DFT results

We ran r2SCAN+rVV10 on Ba(OH)I [Pnma] and found that its enthalpy of formation is -2.1 eV per atom.
When BaFe2Al9 [P6/mmm] is calculated with r²SCAN, the enthalpy of formation is -0.3 eV per atom.
We ran r²SCAN on Zr2N2Te [Immm] and found that its enthalpy of formation is -1.6 eV per atom.
We ran r²SCAN on Pa3Si [I4/mmm] and found that its enthalpy of formation is -0.3 eV per atom.
We ran GGA-PBEsol on Ta4V3B4C4 [Immm] and found that its enthalpy of formation is -0.8 eV per atom.
When BaSi2B2O8 [P-3] is calculated with r²SCAN, the enthalpy of formation is -3.0 eV per atom.
We ran r²SCAN on KNi10Ge5 [P4/m] and found that its enthalpy of formation is -0.1 eV per atom.
We ran r²SCAN on K9HC13O(OH)8 [P-1] and found that its enthalpy of formation is -0.9 eV per atom.
We ran r²SCAN on Pm29CdN29S [C2/m] and found that its enthalpy of formation is -1.6 eV per atom.
When V5O9 [P-1] is calculated with r²SCAN, the enthalpy of formation is -2.6 eV per atom. Experimentally, it has a formation enthalpy of -3393 kJ/mol (powder, 298.15 K, combustion calorimetry).
We ran r2SCAN+rVV10 on ZnAl6As4Se4 [Pm] and found that its enthalpy of formation is -0.8 eV per atom.
We ran HSEsol on Sc2TeS2 [Immm] and found that its enthalpy of formation is -1.9 eV per atom.